compound & space group & functional & shear modulus G [GPa] & Young modulus [GPa] & measured \\
\hline
RbNi$_{6}$In$_{3}$Sb$_{2}$ & P$\bar{3}$m1, No. 164 & r2SCAN+rVV10 & 22 & 57 & - \\
ordered Ba$_{0.5}$Ca$_{0.5}$Sn & P2$_{1}$/m, No. 11 & DFT (r2SCAN) & 20 & 51 & - \\
GeSi$_{4}$As & R$\bar{3}$m, No. 166 & r2SCAN+D4 & 39 & 94 & - \\
Ta2Co2GaSb & P-4m2 & r2SCAN+rVV10 & 105 & 267 & - \\
MgGa$_{14}$TcN$_{16}$ & Cm, No. 8 & DFT (r2SCAN) & 101 & 257 & - \\
In$_{19}$Se$_{18}$ & P$\bar{3}$m1, No. 164 & r2SCAN+rVV10 & 7.2 & 18.7 & - \\
Ti$_{5}$MoN$_{6}$ & P4/mmm, No. 123 & DFT (r2SCAN) & 167 & 421 & - \\
ZnHfTa$_{2}$O$_{8}$ & C2/c, No. 15 & DFT (r2SCAN) & 72 & 189 & - \\
Li9Ti20N30 & C2/m & DFT (r2SCAN) & 146 & 357 & - \\
Sm$_{5}$Pt$_{2}$Bi & I4/mcm, No. 140 & DFT (r2SCAN) & 23 & 61 & - \\
ZnZrO$_{3}$ & R3c, No. 161 & DFT (r2SCAN) & 74 & 195 & - \\
CeHf7O16 & P1 & DFT (r2SCAN) & 105 & 270 & - \\
Ca4Ga7AlO16 & P21 & DFT (r2SCAN) & 43 & 111 & - \\
GeTe & Pnma, No. 62 & r2SCAN+rVV10 & 14 & 36 & GeTe (R3m): shear modulus 23.4 GPa (ultrasonic pulse-echo time of flight), Young's modulus 50.9 GPa (resonant ultrasound spectroscopy at room temperature) \\
TaGaB & Cmcm, No. 63 & DFT (r2SCAN) & 121 & 302 & - \\
Ge$_{11}$Ir$_{5}$O$_{32}$ & Pmm2, No. 25 & DFT (r2SCAN) & 122 & 317 & - \\
Ta2IrAl3 & Pm & DFT (r2SCAN) & 124 & 310 & - \\
Na$_{2}$HgGeS$_{4}$ & I$\bar{4}$, No. 82 & DFT (r2SCAN) & 9 & 25 & - \\
SbSeS$_{5}$ & P1, No. 1 & r2SCAN+rVV10 & 5 & 12 & - \\
MgF$_{2}$ & Fd$\bar{3}$m, No. 227 & r2SCAN+rVV10 & 7 & 20 & MgF2 (P42/mnm): shear modulus 54.5 GPa (polycrystal), Young's modulus 114.37 GPa (polycrystal, hot-pressed) \\
NaGdRu$_{3}$Si$_{2}$As & P4/nmm, No. 129 & DFT (r2SCAN) & 55 & 139 & - \\
RbCa$_{2}$Cl$_{5}$ & C2/m, No. 12 & r2SCAN+rVV10 & 6 & 15 & - \\
Mg$_{2}$GeO$_{4}$ & P4$_{1}$22, No. 91 & DFT (r2SCAN) & 86 & 220 & Mg2GeO4 (spinel, Fd-3m): shear modulus 110 GPa (single crystal, 298 K) \\
Zr$_{4}$Ni$_{5}$Sn$_{4}$ & P$\bar{4}$3m, No. 215 & DFT (r2SCAN) & 71 & 182 & - \\
Na3Li(C2O4)2 & P-1 & r2SCAN+rVV10 & 22 & 58 & - \\
KY2ThSb2Te2 & P63/mmc & r2SCAN+rVV10 & 26 & 66 & - \\
La$_{15}$TcO$_{15}$Se$_{4}$S$_{8}$F & Pm, No. 6 & DFT (r2SCAN) & 32 & 86 & - \\
Ca$_{3}$Y$_{2}$Te$_{6}$ & C2/m, No. 12 & r2SCAN+rVV10 & 25 & 62 & - \\
Ni$_{3}$ZnGaAl & P3m1, No. 156 & DFT (r2SCAN) & 55 & 148 & - \\
ordered W$_{0.5}$Mo$_{0.5}$O$_{3}$ & R3, No. 146 & r2SCAN+U & 28 & 67 & - \\
Sc$_{2}$HfO$_{5}$ & C2/c, No. 15 & DFT (r2SCAN) & 80 & 210 & - \\
Rb$_{4}$LiSc$_{2}$CuP$_{4}$ & I222, No. 23 & r2SCAN+rVV10 & 16 & 41 & - \\